rhombohedral GeScSbTe4 (space group R3m), +1.6% biaxial strain in the (0001) plane; LDA; cell volume per atom 29.1 Å³ per atom
Pb2HfTiO6 (space group Pmm2), +0.5% biaxial strain in the (001) plane; PET-MAD-S 1.6 (machine-learned potential); cell volume per atom 13.6 Å³ per atom
cubic BaTiO3 (space group Pm-3m), +1.6% biaxial strain in the (110) plane; PBE; cell volume per atom 13.3 Å³ per atom; vs measured: unstrained BaTiO3 (Pm-3m): volume = 13.61 Å³/atom (diffraction)
Nb2Cu3Ag (space group R-3m); LDA; cell volume per atom 13.9 Å³ per atom
monoclinic Cs6ZnSnS6 (space group Cm); PBE; cell volume per atom 37.8 Å³ per atom
orthorhombic WSnO4 (space group Pnna); PBEsol; cell volume per atom 13.6 Å³ per atom; vs measured: volume = 13.65 Å³/atom (diffraction)
rhombohedral GaAl6As6Sb (space group R3m), -0.5% biaxial strain in the (0001) plane; PET-OMat-S+D3(BJ) (machine-learned potential); cell volume per atom 23.5 Å³ per atom
trigonal Si2CGe (space group P3m1); GFN1-xTB (tight binding); cell volume per atom 16.6 Å³ per atom
trigonal K2PtSi2 (space group P-3m1); PET-MAD-S 1.6 (machine-learned potential); cell volume per atom 37.7 Å³ per atom
AuCuAl4 (space group Cccm), +2.4% uniaxial strain along [100]; MACE-MPA-0 (machine-learned potential); cell volume per atom 16.5 Å³ per atom
Ba2LuNbO6 (space group Fm-3m); PET-OMat-S (machine-learned potential); cell volume per atom 15.1 Å³ per atom
SnPb2SeTe2 (space group P-3m1), +2.4% uniaxial strain along [11-20]; SevenNet-0 (machine-learned potential); cell volume per atom 33.0 Å³ per atom
Ge5Si6 (space group C2/c), at 6 GPa; PBEsol; cell volume per atom 16.5 Å³ per atom
rhombohedral ordered Ga0.5Al0.5P (space group R3m); PBEsol; cell volume per atom 20.3 Å³ per atom
orthorhombic Ti3NbCo12 (space group Cmmm); PBEsol; cell volume per atom 11.1 Å³ per atom
antifluorite Na2Se (space group Fm-3m); r²SCAN; cell volume per atom 25.9 Å³ per atom; vs measured: volume = 26.31 Å³/atom (diffraction)